Calculated properties

Calculations on orthorhombic ordered GaAs₀.₈Sb₀.₂ (Imm2) with PET-OMAD-S (machine-learned potential) yield a V/N of 23.8 A^3/atom.
With BEEF-vdW, we obtain for monoclinic Ba₂N₂Br (C2/c) a V/N of 26.0 A^3/atom.
Calculations on orthorhombic Ta₂NbV₃Mn₆ (Cmmm) with SG4 yield a V/N of 12.7 A^3/atom.
With MACE-MPA-0+D3(BJ) (machine-learned potential), we obtain for BeCd2O3 (Imm2) a V/N of 12.5 A^3/atom.
Calculations on KAg2Sb (Fm-3m) with PET-OMat-S (machine-learned potential) yield a V/N of 24.5 A^3/atom.
Calculations on Rb3Cl2Br (P-3m1) with SevenNet-0+D3(BJ) (machine-learned potential) yield a V/N of 37.6 A^3/atom.
Calculations on orthorhombic Ca₄MgTe₅ (Immm) (+2% biaxial strain parallel to (001)) with r2SCAN yield a V/N of 32.2 A^3/atom.
Calculations on Nb4TiCN4 (P-6m2) with PET-OMat-S (machine-learned potential) yield a V/N of 11.0 A^3/atom.
With PBEsol, we obtain for tetragonal ordered CdS₀.₈Te₀.₂ (I4̄) a V/N of 26.3 A^3/atom.
Calculations on orthorhombic La₂AgCu (Amm2) with HSE06 yield a V/N of 27.6 A^3/atom.
With HSE06, we obtain for hexagonal SrZnSn (P6₃/mmc) a V/N of 28.5 A^3/atom.
Calculations on monoclinic Mo₂W₂Se₇S (Cm) with LDA yield a V/N of 19.3 A^3/atom.
Calculations on In4AlSb2P3 (Cm) with LDA yield a V/N of 27.0 A^3/atom.
With SevenNet-l3i5+D3(BJ) (machine-learned potential), we obtain for Cd2HfO4 (C2/m) a V/N of 13.6 A^3/atom.
Calculations on hexagonal BaAgBi (P6̄m2) with SCAN yield a V/N of 33.4 A^3/atom. When BaAgBi (P63/mmc) is measured, the volume is 32.17 Å³/atom (293 K, diffraction).
With OFR2, we obtain for monoclinic CdIn₂GeSbAs₃ (Cm) a V/N of 28.0 A^3/atom.